Computed values

tetragonal IrPdGe (space group P4/nmm)
functional: DFT (PBE)
density of states within about 0.4 eV of the Fermi energy: 0.675 states/eV per atom

orthorhombic FeB₄ (space group Pnnm)
functional: DFT-LDA
remark: doubtful: it includes the strain energy of another functional's geometry
E_f: -0.24 eV/atom

KSb (space group P21/c), (010) surface, 14.2 Å film
functional: PBE+D3
remark: doubtful: it includes the strain energy of another functional's geometry
surface energy γ: 0.44 J m⁻²

PtZnSn2 (space group P-3m1)
functional: PET-OMAD-S (machine-learned potential)
average volume per atom: 20.8 Å^3/atom

trigonal PtS₂ (space group P-3m1), 2D form, 1-layer-thick film
functional: optB88-vdW
E_f: -0.47 eV/atom

monoclinic NbWS₄ (space group Cm), 2D form, 1-layer-thick film
functional: r²SCAN+rVV10
density of states within about 0.2 eV of the Fermi energy: 0.434 states/eV per atom

triclinic As₂S₃ (space group P-1), 2D form, 1-layer-thick film
functional: r²SCAN+D3(BJ)
calculated band gap: 2.43 eV
measured: bulk As2S3 (amorphous): optical gap 2.32 eV (300 K, liquid quenched)

orthorhombic SrPb (space group Cmcm), (010) slab, 18.3 Å thick film
functional: DFT (PBEsol)
surface energy γ: 0.36 J m⁻²

orthorhombic ZnBi (space group Pbca)
functional: PET-OMat-S (machine-learned potential)
average volume per atom: 28.3 Å^3/atom
measured: ZnBi (P63mc): volume 33.44 Å³/atom (diffraction)

tetragonal HfO₂ (space group P4₂/nmc)
functional: PW91
remark: doubtful: it includes the strain energy of another functional's geometry
E_f: -3.58 eV/atom
measured: HfO2 (phase not stated): formation enthalpy -271 kcal/mol (298 K)

MnNiTe2 (space group P-3m1), (10-10) surface, 14.1 Å film
functional: WC
workfunction: 4.69 eV

tetragonal SiS₂ (space group I-42d), (110) slab, 17.1 Å thick film
functional: DFT-LDA
average distance from each atom to its closest neighbor: 2.098 Å
slab thickness between the outermost nuclei: 16.40 Å
shortest interatomic distance d_min: 1.940 Å

hcp Ag (space group P6₃/mmc)
functional: SCC-DFTB (tight binding)
average volume per atom: 19.3 Å^3/atom
measured: volume 17.81 Å³/atom (diffraction)

tetragonal Cs₂FI (space group P4/mbm), (100) slab, 8.7 Å thick film
functional: DFT (PBEsol)
calculated band gap: 2.66 eV

LiCu2Cd (space group P63/mmc)
functional: PET-MAD-S 1.6 (machine-learned potential)
remark: without LO-TO splitting
maximum zone-center phonon frequency (no LO-TO splitting): 416 1/cm

tetragonal Lu₂Si₃N₄O₃ (space group P-42₁m), (100) slab, 11.4 Å thick film
functional: DFT (PBE)
surface energy γ: 2.40 J m⁻²

TlBi2 (space group P6/mmm), neutral Bi vacancy, 36-atom cell
functional: DFT (PBE)
density of states within about 0.4 eV of the Fermi energy: 0.450 states/eV per atom

WTiIr2O8 (space group Immm)
functional: DFT (r2SCAN)
unit cell dimension a: 6.154 Å
b lattice parameter: 6.462 Å
cell parameter along the c axis: 6.533 Å

monoclinic Pb₅SnSe₆ (space group C2/m), (010) slab, 12.9 Å thick film
functional: DFT (PBEsol)
surface energy γ: 0.37 J m⁻²

orthorhombic PdCu₇ (space group Pmmm)
functional: DFT-LDA
density of states within about 0.4 eV of the Fermi energy: 0.297 states/eV per atom

tetragonal ThSiO₄ (space group I4₁/amd), (110) slab, 12.6 Å thick film
functional: DFT (PBEsol)
CBM depth below vacuum: 2.78 eV

trigonal GaAlPSb (space group P3m1), (11-20) slab, 6.2 Å thick film
functional: hybrid DFT (HSE06)
calculated band gap: 1.12 eV

monoclinic ZrHf₂N₄ (space group Pm), Fᵢ× center, 28-atom supercell
functional: DFT (PBEsol)
total magnetization of the cell: 1 μ_B
maximum local spin moment: 0.420 μ_B

LaNi₂Si₂, thin (100)-oriented layer, around 8 Å in thickness, indices relative to the ordered structure's axes, outermost La exchanged for Y
functional: DFT (PBE)
density of states within about 0.2 eV of the Fermi energy: 0.702 states/eV per atom